{"formula": "Ca6Se3S2", "sg": "C2/m, no. 12", "xc": "HSE", "ρ [g/cm^3]": 3.041, "mean distance to the closest neighbouring atom [angstrom]": 2.875, "lattice parameter a [angstrom]": 7.108, "lattice constant b [angstrom]": 12.37, "lattice constant c [angstrom]": 7.120, "lattice angle β of the conventional cell [°]": 109.1}
{"formula": "ZnW4GeC2", "sg": "P-6m2, no. 187", "xc": "r²SCAN", "ρ [g/cm^3]": 14.09, "mean distance to the closest neighbouring atom [angstrom]": 2.268, "lattice parameter a [angstrom]": 3.083, "lattice constant c [angstrom]": 12.85, "average distance from the W site to its 3 nearest neighbors [angstrom]": 2.122}
{"formula": "GaAlIn4N4Sb2", "sg": "P1, no. 1", "xc": "r²SCAN", "ρ [g/cm^3]": 6.464, "mean distance to the closest neighbouring atom [angstrom]": 2.155, "lattice parameter a [angstrom]": 6.352, "lattice constant b [angstrom]": 6.353, "lattice constant c [angstrom]": 6.775, "average distance from the N site to its 4 nearest neighbors [angstrom]": 2.109}
{"formula": "Ag2SbAlS4", "sg": "I-4, no. 82", "xc": "r²SCAN", "ρ [g/cm^3]": 4.234, "mean distance to the closest neighbouring atom [angstrom]": 2.387, "lattice parameter a [angstrom]": 5.820, "lattice constant c [angstrom]": 11.41, "average distance from the S site to its 4 nearest neighbors [angstrom]": 2.512}
{"formula": "Hf4SiC2As", "sg": "P-6m2, no. 187", "xc": "r²SCAN", "ρ [g/cm^3]": 11.15, "mean distance to the closest neighbouring atom [angstrom]": 2.417, "lattice parameter a [angstrom]": 3.360, "lattice constant c [angstrom]": 12.81, "average distance from the Hf site to its 3 nearest neighbors [angstrom]": 2.306}
{"formula": "TaAlSr2O6", "sg": "R-3, no. 148", "xc": "GGA-PBEsol", "ρ [g/cm^3]": 6.786, "mean distance to the closest neighbouring atom [angstrom]": 2.074, "lattice parameter a [angstrom]": 5.494, "lattice constant c [angstrom]": 13.46, "average distance from the Sr site to its 3 nearest neighbors [angstrom]": 2.699}
{"formula": "GaPtYSc", "sg": "Amm2, no. 38", "xc": "r²SCAN", "ρ [g/cm^3]": 7.860, "mean distance to the closest neighbouring atom [angstrom]": 2.803, "lattice parameter a [angstrom]": 4.327, "lattice constant b [angstrom]": 3.617, "lattice constant c [angstrom]": 10.76, "average distance from the Sc site to its 7 nearest neighbors [angstrom]": 2.914}
{"formula": "RbRhTe2", "sg": "P-3m1", "xc": "r²SCAN", "ρ [g/cm^3]": 6.200, "mean distance to the closest neighbouring atom [angstrom]": 2.939, "lattice parameter a [angstrom]": 4.118, "lattice constant c [angstrom]": 8.090, "average distance from the Rb site to its 14 nearest neighbors [angstrom]": 3.902}
{"formula": "SrPdCd4", "sg": "P-6m2", "xc": "r²SCAN", "ρ [g/cm^3]": 7.601, "mean distance to the closest neighbouring atom [angstrom]": 2.964, "lattice parameter a [angstrom]": 5.894, "lattice constant c [angstrom]": 4.675, "mean radius of the first coordination shell around the cadmium site [angstrom]": 2.919}
{"formula": "AlGa2In2As2Sb3", "sg": "Cm, no. 8", "xc": "r²SCAN", "ρ [g/cm^3]": 5.287, "mean distance to the closest neighbouring atom [angstrom]": 2.583, "lattice parameter a [angstrom]": 14.32, "lattice constant b [angstrom]": 4.327, "lattice constant c [angstrom]": 10.60, "lattice angle β of the conventional cell [°]": 119.3}
{"formula": "BiAuSrBa", "sg": "F-43m, no. 216", "xc": "r²SCAN", "ρ [g/cm^3]": 7.689, "mean distance to the closest neighbouring atom [angstrom]": 3.537, "lattice parameter a [angstrom]": 8.168, "average distance from the Bi site to its 8 nearest neighbors [angstrom]": 3.537}
{"formula": "LiTlC", "sg": "F-43m", "xc": "r²SCAN", "ρ [g/cm^3]": 8.666, "mean distance to the closest neighbouring atom [angstrom]": 2.404, "lattice parameter a [angstrom]": 5.552, "average distance from the Tl site to its 4 nearest neighbors [angstrom]": 2.404}
{"formula": "HfSn3O8", "sg": "Cmmm, no. 65", "xc": "r²SCAN", "ρ [g/cm^3]": 7.497, "mean distance to the closest neighbouring atom [angstrom]": 2.064, "lattice parameter a [angstrom]": 6.752, "lattice constant b [angstrom]": 6.775, "lattice constant c [angstrom]": 6.417, "average distance from the Hf site to its 6 nearest neighbors [angstrom]": 2.082}
{"formula": "Cu3Sc2AlO6", "sg": "C2/m", "xc": "r²SCAN", "ρ [g/cm^3]": 4.729, "mean distance to the closest neighbouring atom [angstrom]": 1.892, "lattice parameter a [angstrom]": 5.371, "lattice constant b [angstrom]": 9.310, "lattice constant c [angstrom]": 5.949, "lattice angle β of the conventional cell [°]": 107.7}
{"formula": "RuCuCaSi2", "sg": "I-4m2, no. 119", "xc": "r²SCAN", "ρ [g/cm^3]": 5.309, "mean distance to the closest neighbouring atom [angstrom]": 2.525, "lattice parameter a [angstrom]": 4.017, "lattice constant c [angstrom]": 10.11, "average distance from the Cu site to its 4 nearest neighbors [angstrom]": 2.380}
{"formula": "GaAuLi2", "sg": "F-43m, no. 216", "xc": "r²SCAN", "ρ [g/cm^3]": 7.920, "mean distance to the closest neighbouring atom [angstrom]": 2.673, "lattice parameter a [angstrom]": 6.174, "average distance from the Ga site to its 8 nearest neighbors [angstrom]": 2.673, "observed": "a = 6.188 Å"}